Within LDA, PdPtSe2S2 (P-1) (remark: doubtful: it relaxed to a cell whose proportions differ from the given one's by over 8%) is found to have a volume of 19.2 Å3/atom.

Within CHGNet 0.3.0 (machine-learned potential), FeNiB2 (Amm2) is found to have a volume of 8.0 Å3/atom.

ordered Cd0.5Hg0.5Se (Pmn2_1) was studied in GGA-PBE, where its volume equals 30.2 Å3/atom.

TiMoCo (Ima2) was studied in PET-OMAD-S (machine-learned potential), where its volume equals 13.7 Å3/atom.

Within GGA-PBE, delafossite PdCoO2 (R-3m) is found to have a volume of 10.6 Å3/atom.

BiSbTe3 (R3m) was studied in PET-MAD-S 1.6+D3(BJ) (machine-learned potential), where its volume equals 33.9 Å3/atom.

corundum-type Ti2O3 (R-3c) was studied in GGA-PBEsol, where its volume equals 10.2 Å3/atom. Experiment gives Ti2O3 (R-3c) a volume of 10.53 Å³/atom (diffraction).

PbSnSe2 (P4/mmm) was studied in GGA-PBEsol, where its volume equals 27.5 Å3/atom.

WMoSe4 (C2/m) was studied in PBE+D3(BJ), where its volume equals 19.8 Å3/atom.

Within GGA-PBEsol, VW2CN2 (Amm2) is found to have a volume of 9.7 Å3/atom.

Within PET-MAD-S 1.6 (machine-learned potential), InGaNAs (P3m1) is found to have a volume of 19.0 Å3/atom.

MoIr (R-3m) was studied in GGA-PBEsol, where its volume equals 14.6 Å3/atom. Experiment gives MoIr (Pmma) a volume of 14.64 Å³/atom (diffraction).

NaScAg2As2 (P-62m) was studied in GGA-PBE, where its volume equals 20.1 Å3/atom.

Within LAK, ordered Al0.5Ga0.5Sb (P-4m2) is found to have a volume of 30.7 Å3/atom.

Within PET-MAD-S 1.6 (machine-learned potential), zinc-blende aluminum phosphide (F-43m) is found to have a volume of 20.5 Å3/atom.

SnGeSi6O16 (C2/m) was studied in rev-vdW-DF2, where its volume equals 8.7 Å3/atom.

HfZr2N3 (P-3m1) was studied in GGA-PBEsol, where its volume equals 11.6 Å3/atom.

TaNbSe8 (P422) was studied in GGA-PBEsol, where its volume equals 22.0 Å3/atom.

CoCu3 (P4/mmm) was studied in GGA-PBEsol, where its volume equals 11.2 Å3/atom.

La2BiO2 (I4/mmm) was studied in GGA-PBE, where its volume equals 24.0 Å3/atom.

BaZrO3 (Imma) was studied in GGA-PBEsol, where its volume equals 14.7 Å3/atom. When BaZrO3 (Pm-3m) is measured, the volume is 14.73 Å³/atom (diffraction).

Within GGA-PBEsol, Ta2V3CN4 (I4/mmm) is found to have a volume of 9.5 Å3/atom.

ScNbAl2Sb2 (F222) was studied in GGA-PBEsol, where its volume equals 19.3 Å3/atom.

Bi4Sb4S6TeSe5 (Pm) was studied in PBE+D3(BJ), where its volume equals 26.3 Å3/atom.

Within PBE+D3(BJ), InSb3Te6 (Cm) is found to have a volume of 31.0 Å3/atom.

CsRbPtCl6 (F-43m) was studied in GGA-PBEsol, where its volume equals 28.2 Å3/atom.

Sr2AuC (Cmcm) was studied in MACE-MPA-0 (machine-learned potential), where its volume equals 26.5 Å3/atom.

ScInAlN3 (Imm2) was studied in GGA-PBEsol, where its volume equals 10.8 Å3/atom.

Within GGA-PBEsol, CsRbPb2Cl3IBr2 (Pmm2) is found to have a volume of 39.2 Å3/atom.

Within GGA-PBE, V12SnGeSi2 (Fm-3) is found to have a volume of 13.7 Å3/atom.

Within GGA-PBEsol, MgPbS2 (Pmmn) is found to have a volume of 21.7 Å3/atom.

Cd3SSe2 (Imm2) was studied in MACE-MPA-0 (machine-learned potential), where its volume equals 28.9 Å3/atom.